DFT results

Ba10InAl10Bi (Pmm2), (001) biaxial strain, ε = +0.8% by r2SCAN meta-GGA → d_max from Bi to its first coordination shell 3.731 Å, strain along the (001) plane normal -0.386 %
romarchite (SnO), (001) biaxial strain, ε = -1% by vdW-DF (remark: doubtful: it relaxed to a cell whose proportions differ from the given one's by over 8%) → calculated bandgap 1.06 eV [observed: unstrained SnO (P4/nmm): band gap = 0.7 eV (indirect, optical absorption)]
Pd2Si (P6_3/mmc) by GGA-PBE → wavenumber of the lowest-lying optical phonon at the Brillouin zone centre (negative if imaginary) -142.1 cm^-1
CuTiS2 (P-3m1) by GGA-PBE → volume 15.3 Å³ per atom
Zn4SSeTe2 (P4/mmm) by GGA-PBE → volume 21.3 Å³ per atom
spinel CdY2Se4 (Fd-3m) by GGA-PBEsol → electron effective mass m* 0.14 m_0
TaReS4 (P-6m2) by GGA-PBE (remark: doubtful: it includes the strain energy of another functional's geometry) → E_f -0.74 eV/atom
TiO2 (Pnma), (010) biaxial strain, ε = +2% by Buckingham (force field) (remark: doubtful: it relaxed to a cell whose proportions differ from the given one's by over 8%) → volume 17.7 Å³ per atom [observed: unstrained TiO2 (P42/mnm): volume = 10.39 Å³/atom (diffraction)]
cubic perovskite CaTiO3 by PBEsol0 → calculated bandgap 4.02 eV [observed: CaTiO3 (orthorhombic perovskite, Pnma): band gap = 3.62 eV (powder, 300 K, UV-vis diffuse reflectance)]
Cu4In3GaO8 (P2/m), +1% strain applied along the [100] axis by GGA-PBEsol → electron effective mass m* 0.48 m_0
Co2NiAg (R3m) by GGA-PBE → density of states within about 0.2 eV of the Fermi energy 0.916 states/eV per atom, mean magnitude of the group velocity on the Fermi surface 3.238 10⁵ m/s, spin polarisation near the Fermi level -66.05 %, maximum spin magnetic moment on a single atom 1.801 μ_B
GeSiO4 (P-42_1m) by PBE0@PBE → calculated bandgap 5.72 eV
Yb (P6_3/mmc) by PBEsol+SOC (remark: doubtful) → density of states within about 0.2 eV of the Fermi energy 3.660 states/eV per atom
AuCo2AlO4 (C2/m) by GGA-PBE → density of states within about 0.2 eV of the Fermi energy 0.336 states/eV per atom
SnSi4C5 (Cm), +1% strain applied along the [010] axis by GFN1-xTB (tight binding) (remark: doubtful) → electron effective mass m* 0.42 m_0
Na2In2GeS6 (Cc), -1.6% strain applied along the [001] axis by GGA-PBEsol → a-axis length 12.09 Å, b 7.938 Å, cell length c 12.08 Å, D_calc 3.269 g/cm3, average distance from each atom to its closest neighbor 2.402 Å, shortest Ge nearest-neighbour distance 2.213 Å [observed: Na2In2GeS6 (Cc): a = 12.165, b = 7.821, c = 12.236 Å (single crystal, 293 K, single-crystal X-ray diffraction, on the paper's own axes); unstrained Na2In2GeS6 (monoclinic, Cc): density = 3.255 g/cm³ (from X-ray cell)]
Nb2S5 (I4/mmm) by SevenNet-l3i5 (machine-learned potential) → G_VRH 8.65 GPa, E_VRH 24.59 GPa, elastic modulus C11 61.02 GPa, elastic modulus C12 59.15 GPa, elastic modulus C13 39.63 GPa, elastic modulus C33 74.74 GPa
CdZnSSe (P3m1), -2.4% strain applied along the [0001] axis by DFT-LDA → a-axis length 4.032 Å, cell length c 19.31 Å, D_calc 5.293 g/cm3, average distance from each atom to its closest neighbor 2.393 Å, shortest Zn nearest-neighbour distance 2.282 Å, d_max from Zn to its first coordination shell 2.439 Å
NaO3Cl (P21/m) by GGA-PBEsol → D_calc 2.538 g/cm3, average distance from each atom to its closest neighbor 1.689 Å, a-axis length 4.174 Å, b 5.366 Å, cell length c 6.463 Å, conventional unit cell angle β 105.9 ° [observed: NaO3Cl (cubic, P213): density = 2.49 g/cm³ (single crystal, 298 K)]
LiZn3B (P6/mmm) by GGA-PBE → E_f 0.23 eV/atom
ZrCo4Ga4Al4 (I4/mmm) by GGA-PBE → E_f -0.44 eV/atom
NiMo2 (Fm-3m) by GGA-PBEsol → calculated bandgap 0.00 eV
InGaSeTe (R3m) by HSE06@PBE → calculated minimum vertical band gap 0.241 eV
InGa2As3 (Imm2), under biaxial strain of +1% in the (010) plane, other dimensions fixed by GFN1-xTB (tight binding) (remark: without LO-TO splitting) → highest optical phonon frequency at Γ 244 cm^-1